[rigid-ion Morse (force field)] MgZnGe₂O₆ [R3] (remark: without LO-TO splitting): top zone-centre optical mode = 865 cm-1
[PBE+D3(BJ)] 1T-platinum diselenide, -3% biaxial strain in the (0001) plane, other dimensions held (remark: without LO-TO splitting): top zone-centre optical mode = 228 cm-1
[bond-order (force field)] ordered Cd₀.₅Zn₀.₅Te [R3m], -1.5% biaxial strain in the (0001) plane (remark: without LO-TO splitting): top zone-centre optical mode = 231 cm-1
[rev-vdW-DF2] Ca3SeTe2 [P-6m2] (remark: without LO-TO splitting): top zone-centre optical mode = 258 cm-1
[DFT-PBEsol] HgPtF₆ [R-3m] (remark: without LO-TO splitting): top zone-centre optical mode = 592 cm-1
[RPBE] 3C-SiC [F-43m] (remark: without LO-TO splitting): top zone-centre optical mode = 768 cm-1 [expt.: highest zone-centre phonon = 797.5 cm⁻¹ (3C (zinc blende), 292 K, FTIR reflectance)]
[SevenNet-l3i5+D3(BJ) (machine-learned potential)] MgInGaO4 [R3m], on the lattice of CdInGaO4 (remark: without LO-TO splitting): top zone-centre optical mode = 523 cm-1
[PET-MAD-S 1.6 (machine-learned potential)] CaB₆ (calcium hexaboride) [Pm-3m] (remark: without LO-TO splitting): top zone-centre optical mode = 1168 cm-1 [expt.: highest zone-centre phonon = 1291 cm⁻¹ (13 K, Raman scattering)]